First-principles data

## orthorhombic yttrium fluoride [Pnma], single point on the r2SCAN geometry
RPA results
formation enthalpy: -4.41 eV atom⁻¹
experimental value: formation enthalpy -1770.8 kJ/mol

## Y5Pb3 [P6_3/mcm]
r²SCAN, corrected for spin-orbit coupling results
formation enthalpy: -0.76 eV atom⁻¹
experimental value: formation enthalpy -518.4 kJ/mol (high-temperature direct synthesis calorimetry)

## α-boron suboxide
BEEF-vdW results
formation enthalpy: -0.69 eV atom⁻¹

## Heusler Co2FeGa
r2SCAN results
formation enthalpy: -0.25 eV atom⁻¹
experimental value: formation enthalpy -103 kJ/mol (give or take 0.027, at 298 K, by direct synthesis calorimetry)